Formula; Symmetry; System; Functional; Remark; Result; experimental value
HfSn₂Se₆ (hafnium tin selenide); C2/m, monoclinic; neutral missing Se atom (next to 1 Hf and 2 Sn), 27 atoms per supercell, pure elements as reference; LDA; doubtful: it includes the strain energy of another functional's geometry; energy of formation 1.4 eV; -
2H-GaSb(101̄0) surface; -; film thickness 15.2 Å; PBEsol; doubtful: it includes the strain energy of another functional's geometry; surface energy per unit area 0.5 J m-2; -
AgBiS₂ (silver bismuth sulfide); R3̄m, rhombohedral; (112̄0) facet, film thickness 4.1 Å; PBE; -; EA 3.0 eV; -
intermetallic ZrLi(100) surface; P4/nmm, tetragonal; film thickness 6.0 Å; PBEsol; -; electronic density of states near the Fermi level (within about 0.2 eV) 1.164 states/eV per atom; -
ordered Ge₀.₉Si₀.₁; R3m, rhombohedral; neutral missing Ge atom (site 2 of 9), 30-atom host supercell; PBEsol; -; "mean outward NN displacement Δr around the defect -0.413 angstrom; maximum host-atom displacement 0.448 angstrom"; -
stannite-type Cu₂CdSnSe₄; -; neutral missing Sn atom, 32 atoms per supercell, pure elements as reference; PBEsol; -; energy of formation 2.9 eV; -
MoTaS₄ (molybdenum tantalum sulfide); P6̄m2, hexagonal; neutral interstitial H atom, 24-atom host supercell; PBE+D3(BJ); -; maximum host-atom displacement 0.165 angstrom; -
InGaNSb; R3m; Cd substituting for Ga, 1 in 7; r²SCAN; -; electronic density of states near the Fermi level (within about 0.4 eV) 0.213 states/eV per atom; -
M-type LuTaO₄(010) surface; C2/c, monoclinic; film thickness 16.3 Å; PBE; -; ionization potential 7.2 eV; -
PdNi; -; (110) film, about 9 Å thick ({100} on the underlying cubic axes), with Cu for the outermost Pd; r²SCAN; -; work function Φ 4.7 eV; -
MoVS4; Pmma; sheet, 1 layer; LDA; -; enthalpy of formation -1.0 eV atom⁻¹; -
anatase-type ZrO₂; -; -; HSE06@PBE; -; computed Eg (direct) 6.144 eV; ZrO2 (monoclinic, P21/c): smallest direct gap 5.3 eV (electron energy loss spectroscopy)
ordered AlP₀.₇₅As₀.₂₅; R3m, rhombohedral; -; PBEsol; -; "computed width of the largest electronic gap close to EF 1.209 eV; computed energy gap between occupied and unoccupied states 1.209 eV"; -
baddeleyite-type TiO₂; -; -; PBE; -; computed band-gap energy 2.4 eV; TiO2 (phase not stated): band gap 3.03 eV (0 K, direct)
GaAl₂As₃ (gallium aluminum arsenide); Immm, orthorhombic; -; LDA; -; electronic density of states near the Fermi level (within about 0.2 eV) 0.482 states/eV per atom; -
ordered AlSb₀.₅As₀.₅; P4̄m2, tetragonal; -; HSE06; doubtful: it includes the strain energy of another functional's geometry; mixing energy relative to AlAs and AlSb in the F4̄3m structure 39.91 meV per atom; -
Al3BN4; Cmc21; neutral Al interstitial, 32-atom cell; r2SCAN+D3(BJ); -; "net μ_spin per cell 1 μ_B; maximum site-projected spin moment 0.158 μ_B"; -
Sc₂InN₃ (scandium indium nitride); P4/mmm, tetragonal; -; r²SCAN; -; mean atomic volume 12 Å^3/atom; -
Sc2BC2; -; (110) film, about 9 Å thick, with Ga for the outermost Sc; vdW-DF-C09; -; electronic density of states near the Fermi level (within about 0.2 eV) 0.347 states/eV per atom; -
Hf₂TiS₆ (hafnium titanium sulfide); C2/m, monoclinic; -; PBE+D3(BJ); -; hole effective mass (harmonic mean over directions) 0.557 mₑ; -
α-Ta₂C; -; -; r²SCAN; -; electronic density of states near the Fermi level (within about 0.2 eV) 0.226 states/eV per atom; -
orthorhombic SnSe; Pnma, orthorhombic; freestanding sheet, 2L; optB88-vdW; -; ionization potential 4.7 eV; SnSe (orthorhombic (GeS-type, Pnma)): ionisation energy 4.92 eV ((100) face, XPS secondary cut-off)
C54 TiSi2; Fddd; (001) surface, 4.3 Å film; LDA; -; work function Φ 4.2 eV; TiSi2 (Fddd): work function 3.95 eV
TlGaSeTe; P3m1, trigonal; freestanding sheet, 2L; PBE+D3(BJ); -; hole effective mass (harmonic mean over directions) 1.345 mₑ; -